Calculated properties

According to PET-OMat-S (machine-learned potential), MnBGe [P2_1/m] has a lowest zone-center optical phonon frequency (negative if imaginary) of 131.8 cm⁻¹.
According to DFT-HSE06, Fe7Sn [I4/mmm] has a DOS near E_F (about ±0.2 eV) of 0.460 states/eV per atom, a spin polarisation in the vicinity of the Fermi level of -48.00 % and a maximum spin magnetic moment on a single atom of 3.035 Bohr magnetons.
According to HISS, SrAg2Te2 [C2/c] has a theoretical minimum direct band gap of 2.126 eV, a hole conductivity effective mass (directional harmonic mean) of 0.415 m₀, a Voigt–Reuss–Hill shear modulus of 11.99 GPa, an isotropic Young's modulus in the Voigt–Reuss–Hill (VRH) scheme of 32.07 GPa, an energy difference ΔE with respect to the P-3m1 phase of 80.96 meV/atom and a Poisson's ratio from the Hill-averaged bulk and shear moduli of 0.337.
According to DFT-PBEsol, CaNb2Se6 [C2/m] has a S-wave velocity of the polycrystalline material of 1.535 km/s and an elastic Debye temperature θ_D of 171.2 K.
According to DFT-PBEsol, Ti2Al3 [I4/mmm] has an average volume per atom of 16 Å^3/atom.
At the DFT-r2SCAN level, CdGa4Sb4S [R3m] (+0.8% uniaxial strain parallel to [11-20]) shows an average volume per atom of 28 Å^3/atom.
According to HSE03, Ag4ScGaB2S8 [C2] has a theoretical energy gap of 2.5 eV.
According to DFT-PBEsol, Ta2Ni7 [C2/m] has a formation energy of -0.3 eV atom⁻¹.
According to PBEsol+DMFT, Ni2AgPb [I4/mmm] has a largest screened d-shell local moment in the paramagnetic phase of 0.080 Bohr magnetons, a largest instantaneous d-shell magnetic moment of 0.941 Bohr magnetons and a mass enhancement factor of 1.431.
At the DFT-r2SCAN level, LiAlZr2O6 [Pmm2] shows a crystal density of 4.043 g cm⁻³, an average nearest-neighbor distance of 1.972 angstrom, an a of 3.438 angstrom, a lattice parameter b of 9.269 angstrom, a length of lattice vector c of 4.025 angstrom and a mean bond length between the Zr site and its 4 nearest neighbours of 2.033 angstrom.
At the PET-MAD-S 1.6 (machine-learned potential) level, Ti5Pt [Cmmm] shows a compression modulus of 122 GPa.
According to DFT-HSE06, BaAg2 [P6/mmm] has an average volume per atom of 31 Å^3/atom. In the lab, BaAg2 (Imma) shows a volume of 27.99 Å³/atom (293 K, diffraction).
According to DFT-HSE06, AgAlGeO4 [I-4] (biaxial ε_∥ = -1.2%, (001) plane) has a theoretical energy gap of 2.3 eV.
According to mBEEF, CsTaI3 [P63/mmc] (remark: doubtful: it includes the strain energy of another functional's geometry) has a formation energy of -0.7 eV atom⁻¹.
According to DFT-r2SCAN, ordered Cs0.4Na0.2Li0.4Br [P1] (-3% uniaxial strain parallel to [100]) has a hole conductivity effective mass (directional harmonic mean) of 1.974 m₀.
According to DFT-PBEsol, NiNbGe2 [P4/nmm] (ferromagnetic (100) sheets with alternating magnetization) has a maximum spin magnetic moment on a single atom of 0.000 Bohr magnetons and a relative energy E_rel (FM-initialized state taken as zero) of 5.03 meV per Ni atom.
According to SevenNet-l3i5 (machine-learned potential), ordered Hg0.125Mg0.875S0.75Se0.25 [P3m1] has a compression modulus of 52 GPa.
At the PET-OMAD-S (machine-learned potential) level, BaPt3Cu2 [P6/mmm] (+2.4% uniaxial strain parallel to [0001]) shows an average volume per atom of 18 Å^3/atom.
According to GW (G0W0@HSE06), ordered Mg0.5Zn0.5S [P3m1] has a theoretical energy gap of 4.5 eV.
At the DFT-HSE06 level, Mg2HfAl [P4/mmm] shows an average volume per atom of 20 Å^3/atom.
At the DFT-HSE06 level, Sc2LiGa2 [P4/mbm] shows an average volume per atom of 19 Å^3/atom.
At the DFT-r2SCAN level, ordered Mg2PdGa0.5Al0.5 [P-6m2] shows an a of 4.380 angstrom, a length of lattice vector c of 8.629 angstrom, a crystal density of 4.711 g cm⁻³ and an average nearest-neighbor distance of 2.700 angstrom.
At the mBEEF level, Mg2LaAs2 [P-3m1] shows a theoretical energy gap of 0.0 eV.
At the vdW-DF-cx level, NaCu2InTiSe4 [P-42m] shows an electron band mass of 0.70 m₀.